Computed values

Formula	Space group	Method	Remark	Result	experiment
InAl$_3$As$_4$	Pmn2$_1$	DFT-HSE06	-	theoretical least direct gap 2.17 eV	-
alpha-Si$_3$N$_4$	P31c	DFT-r2SCAN	-	theoretical least direct gap 5.40 eV	optical gap = 5.6 eV (powder, diffuse reflectance edge)
Li$_2$Mg$_5$In$_2$O$_9$	Cm	r2SCAN+rVV10	-	theoretical least direct gap 3.95 eV	-
CeGaO3	Pnma, #62	DFT-HSE06	-	theoretical least direct gap 3.38 eV	-
trirutile Ta$_2$VO$_6$	-	PBE0	-	theoretical least direct gap 2.37 eV; density 8.11 g/cm³; energy above competing phases -46 meV/atom	-
La$_2$TiO$_5$	P2$_1$/c	DFT-HSE06	-	theoretical least direct gap 4.39 eV; density 6.52 g/cm³; energy above competing phases 54 meV/atom	La2TiO5 (Pnma): density = 5500 kg/m³
Bi$_2$MgS$_4$	C2/m	DFT-HSE06	-	theoretical least direct gap 2.55 eV; density 5.48 g/cm³; energy above competing phases -10 meV/atom	-
Cu$_2$Nb$_8$O$_{21}$	C2/m	DFT-HSE06	-	theoretical least direct gap 2.30 eV; theoretical band gap with spin-orbit coupling 2.26 eV; density 5.93 g/cm³; energy above competing phases 36 meV/atom	band gap = 1.65 eV (powder, UV-vis diffuse reflectance)
Be3GePN5	C2	DFT-HSE06	-	theoretical least direct gap 4.83 eV; theoretical band gap with spin-orbit coupling 4.68 eV	-
CsAgZrSeS$_2$	P2$_1$/m	DFT-r2SCAN	-	theoretical least direct gap 0.81 eV	-
Ba$_4$CuAsS$_3$	P6$_3$/mmc	DFT-HSE06	-	theoretical least direct gap 1.71 eV; theoretical band gap with spin-orbit coupling 0.99 eV	-
zircon (ZrSiO$_4$)	-	DFT-r2SCAN	-	theoretical least direct gap 5.46 eV	-
MgNb$_2$O$_6$	P-31m	DFT-HSE06	-	theoretical least direct gap 4.72 eV; theoretical band gap with spin-orbit coupling 4.58 eV	MgNb2O6 (Pbcn): optical gap = 4.2 eV (single crystal, 15 K, optical absorption edge)
K$_2$CuP	Cmcm	DFT-HSE06	-	theoretical least direct gap 1.99 eV	-
NaSnP	P3m1	DFT-HSE06	-	theoretical least direct gap 1.93 eV	-
(NH$_4$)$_2$ThW$_6$(S$_2$)$_6$(S$_6$)S$_2$Br$_8$Cl$_6$	P-1	HSE06+D3	-	theoretical least direct gap 3.07 eV; theoretical band gap with spin-orbit coupling 2.96 eV; density 4.41 g/cm³; energy above competing phases 107 meV/atom	-
Ag$_3$Al$_5$S$_9$	P1	DFT-HSE06	-	theoretical least direct gap 3.03 eV	-
Tb$_7$FeI$_{12}$	R-3	DFT-HSE06	4f levels left out	theoretical least direct gap 0.58 eV	-
LaAgAlTaO$_6$	F-43m	DFT-HSE06	-	theoretical least direct gap 4.68 eV; theoretical band gap with spin-orbit coupling 4.17 eV	-
Hg$_5$CdTe$_2$S$_4$	C2	DFT-HSE06	-	theoretical least direct gap 0.36 eV; theoretical band gap with spin-orbit coupling 0.27 eV	-
TlPt$_2$Se$_3$	P-3m1	DFT-HSE06	-	theoretical least direct gap 1.12 eV; theoretical band gap with spin-orbit coupling 0.92 eV	-
Ca$_2$BiAt	P6$_3$/mmc	DFT-HSE06	-	theoretical least direct gap 1.24 eV	-
BaZnS2	Pnma	DFT-HSE06	-	theoretical least direct gap 2.87 eV; theoretical band gap with spin-orbit coupling 2.86 eV	-
Ce2ZrO6	C2/c	DFT-HSE06	-	theoretical least direct gap 3.59 eV	-